Simulation summary

HSE06 run on Li2ZrMoO6 (No. 146) finished: clamped-ion dielectric permittivity ε(∞) = 4.56, lowest zone-center optical phonon frequency = 156 1/cm, max. Gamma-point phonon frequency (incl. LO/TO splitting) = 918 1/cm
Boltzmann equation in PET-MAD, on a structure that the potential relaxed and DFT didn't run on CsNaP2 (P212121), temperature: 300 finished: coherence fraction κ_C/κ_L at 300 K (MLIP, BTE) = 28 %, Γ_4ph/Γ_total of heat-carrying modes (300 K, BTE, ML potential) = 25 %, cutoff MFP giving half of the total lattice thermal conductivity at 300 K by the BTE with a machine-learned force field = 4.9 nm
r2SCAN run on Li2MgBi (No. 216) finished: theoretical density = 4.62 g/cc, formation energy with respect to competing phases = 216 meV/atom, atomisation energy per atom = 2.09 eV atom⁻¹, N(E_F) = 0.27 per eV per atom
r2SCAN+rVV10 run on Rb2AgBi (No. 194) finished: magnetization M = 0.00 μB per atom
PBEsol with the coupling to phonons run on RhZnSb (No. 216) finished: Sommerfeld constant γ = 7.30 mJ/(mol K²)
r2SCAN+rVV10 run on Li2AgBiSe3 (No. 9) finished: volume per atom = 23.1 A^3/atom
an optimally tuned hybrid (PBE-based) run on scheelite-type lutetium arsenate finished: tuned short-range Fock exchange fraction α = 29.2 %, spread of the WF selected for tuning = 0.90 Å²
r2SCAN+rVV10 run on Cs2SiI4 (No. 42) finished: E_form = -1.07 eV atom⁻¹
r2SCAN+D4 run on POBr9 (P-1) finished: E_form = -0.37 eV atom⁻¹
r2SCAN+D4 run on NOClF4 (No. 87) finished: theoretical density = 2.41 g/cc, formation energy with respect to competing phases = 5 meV/atom
r2SCAN run on CaRh2B2 (No. 70) finished: solar absorption efficiency of a flat surface = 50 %, −ε′/ε″ (800 nm) = 0.00, reflectance at 800 nm = 47 %, visible light transmittance of a film 10 nm thick = 23 %, variation of reflectance R with polarisation at 800 nm = 16 points
r2SCAN run on RaSrMg2S4 (No. 8) finished: clamped-ion dielectric permittivity ε(∞) = 4.35
an optimally tuned hybrid (PBE-based, with a spin-orbit correction) run on In2SeS2 (No. 109) finished: theoretical smallest vertical gap minus fundamental gap at the optimally tuned hybrid level = 0.00 eV
a learned potential, Reuss's bound at 300 K, on a structure that the potential relaxed and DFT didn't run on C14 MgIr2 finished: K_R (300 K, MLIP) = 207.2 GPa
HSE06 run on chalcopyrite lithium gallium telluride finished: theoretical energy band gap = 2.50 eV [measured: band gap = 2.31 eV (chalcopyrite)]
r2SCAN run on BaPtGa (No. 198) finished: solar absorption efficiency of a flat surface = 54 %, −ε′/ε″ (633 nm) = 0.00, reflectance at 633 nm = 38 %, visible light transmittance of a film 10 nm thick = 29 %, variation of reflectance R with polarisation at 633 nm = 0 points, imaginary part of the interband dielectric function averaged over 800–2500 nm = 15.7
r2SCAN run on cubic antiperovskite Ca3GeO (No. 221) finished: volume per atom = 20.8 A^3/atom [measured: volume = 21.14 Å³/atom (diffraction)]
HSE06 run on Ti3Se2S4 (No. 12) finished: theoretical minimum direct energy gap = 0.94 eV
r2SCAN, harmonic run on LaAu3In4 (No. 123), element: La finished: lowest zone-centre optical mode frequency calculated with r2SCAN (negative if imaginary) = 32 1/cm, r2SCAN wavenumber of the highest optical mode at Γ excluding the non-analytical term = 156 1/cm, DFT (r2SCAN) frequency of the lowest-lying period-doubling lattice mode (imaginary taken as negative) = 21 1/cm, phonon ω_min (r2SCAN, negative if imaginary, else 0) = 0 1/cm, maximum phonon energy ħω_max (r²SCAN) = 176 1/cm, first moment of the normalized r2SCAN phonon density of states = 94 1/cm
r2SCAN run on PtAuSbTe3 (No. 156) finished: electrical resistivity at 300 K = 28.4 μΩ-cm
r2SCAN+U run on elpasolite K2NaFeF6 finished: magnetization M = 0.00 μB per atom
crystal optics for second-harmonic generation (r2SCAN's bands, shifted to HSE06's gap) run on BaPbTi2O6 (No. 160), wavelength: 1550 finished: spatial walk-off in the optimum phase-matching direction for SHG of 1550 nm light = 3.3 deg, Δn(1550 nm) = 0.128, shortest phase-matching SHG output wavelength = 416 nm
r2SCAN+rVV10 run on Nd3TiAs5 (No. 193) finished: E_form = -1.38 eV atom⁻¹
r2SCAN run on Ca2NiAs (Cmcm) finished: volume per atom = 21.1 A^3/atom